DFT results

Formula	Symmetry	Case	Method	Remark	Result	observed
ordered In0.75Al0.25P	No. 215	-	r2SCAN+D3(BJ)-ATM	without LO-TO splitting	maximum zone-center phonon frequency (no LO-TO splitting) 401 1/cm	-
hafnium germanate	No. 115	under 16 GPa	PBE0@PBE	-	computed minimum direct band gap 3.524 eV	-
ordered Mg0.5Cd0.5Cl2	-	sheet	PBE+D4+SOC	-	conduction band minimum below the vacuum level 3.49 eV	-
ordered GaSb0.75P0.25	No. 215	-	DFT (PBEsol)	-	bulk modulus B_0 58 GPa	-
Hf2GeSiO8	I-4	+1.5% biaxial strain in the (110) plane	MACE-MPA-0 (machine-learned potential)	-	strain energy per atom 5.125 meV atom⁻¹; average of the two in-plane principal stresses (tension taken as positive) 5.220 GPa	-
β-silicon nitride	-	under biaxial strain of -2.25% in the (10-10) plane	HSE06@PBE	-	computed minimum direct band gap 6.341 eV	unstrained Si3N4 (cubic spinel, Fd-3m): band gap = 4.8 eV (powder, soft X-ray absorption and emission spectroscopy)
yttrium(III) oxide	No. 164	keeping the La2O3 lattice	PBE+D3(BJ)-ATM	-	softest optical mode frequency at q = 0 (negative if unstable) -78.49 1/cm; average ε_∞ 4.452; long-wavelength refractive index n_∞ averaged over polarisation directions 2.110; Δn (n_e − n_o) -0.013	unstrained Y2O3 (Ia-3): electronic permittivity = 3.72 (square of refractive index), refractive index = 1.914 (ceramic, at 587.6 nm)
Li2Ga	P-62m	-	r2SCAN meta-GGA	doubtful	D(E) averaged from about 0.2 eV below to about 0.2 eV above E_F 0.271 states/eV per atom	-